- C49 ZrSi₂, (001)-oriented surface, d_slab = 7.4 Å: DFT-r2SCAN density of states within about 0.2 eV of the Fermi level 0.376 states/eV per atom
- AgCuS (space group Cmcm, no. 63), (010)-oriented surface, d_slab = 13.4 Å: vdW-DF-cx electron affinity 4.56 eV
- BN (space group P6̄m2, no. 187), free-standing 2D crystal, 4 monolayers: vdW-DF-cx (remark: doubtful) ionization energy 6.08 eV
- W, thin film exposing the (110) face, thickness ≈ 9 Å, Ta substituted for the outermost W: DFT (LDA) work function 4.97 eV
- GdAlO₃ (space group R3̄c, no. 167): DFT-PBE volume 10.6 Å³ per atom; vs experimental value: GdAlO3 (Pnma): volume = 10.38 Å³/atom (295 K, diffraction)
- ordered TiGe₀.₅Si₀.₅O₄ (space group C2, no. 5): DFT-r2SCAN hole mass (harmonic mean over directions) 2.105 m_e, highest zone-centre vibration of the computed cell 1099 cm⁻¹
- Hf₃SnSi₂Ge₂O₁₆ (space group Pmm2, no. 25): DFT-PBE electron effective mass 0.36 electron masses
- K₄ZnP₂ (space group R3̄m, no. 166), (112̄0)-oriented surface, d_slab = 11.2 Å: DFT-PBEsol electron affinity 2.10 eV
- MnAsS₃, free-standing 2D crystal: DFT-PBEsol (remark: not the ground state) computed band gap 0.00 eV
- ZrSiO₄ (space group I4̄m2, no. 119), (100)-oriented surface, d_slab = 7.4 Å: DFT-PBEsol ionization energy 5.83 eV
- NbO (space group Pm3̄m, no. 221), neutral H interstitial defect, supercell size: 24 atoms, chemical potential limit: O-rich: DFT-PBE (remark: doubtful: it includes the strain energy of another functional's geometry) formation energy -0.23 eV
- ordered ZrGe₀.₅Si₀.₅O₄ (space group I4̄, no. 82): DFT-r2SCAN volume 10.2 Å³ per atom
- ordered Cd₀.₂₅Zn₀.₇₅O (space group Amm2, no. 38): DFT-PBEsol shear modulus (Hill average) 26.64 GPa, Young's modulus (Hill average) 74.37 GPa, Poisson's ratio (Hill average) 0.396, longitudinal speed of sound in a polycrystal 5.182 km/s, transverse speed of sound in a polycrystal 2.153 km/s, elastic Debye temperature 304.9 K
- Ga₂AlAs₂Sb (space group Pmn2₁, no. 31): HSE06@PBE computed widest gap near the Fermi level 1.299 eV, computed gap between filled and empty levels 1.299 eV
- In₃PAsSb (space group Cm, no. 8): LAK (remark: doubtful: it includes the strain energy of another functional's geometry) formation energy -0.37 eV per atom
- 1T-TaSe₂, free-standing 2D crystal, thickness 1 layer: rev-vdW-DF2 (remark: doubtful: it includes the strain energy of another functional's geometry) formation energy -0.70 eV per atom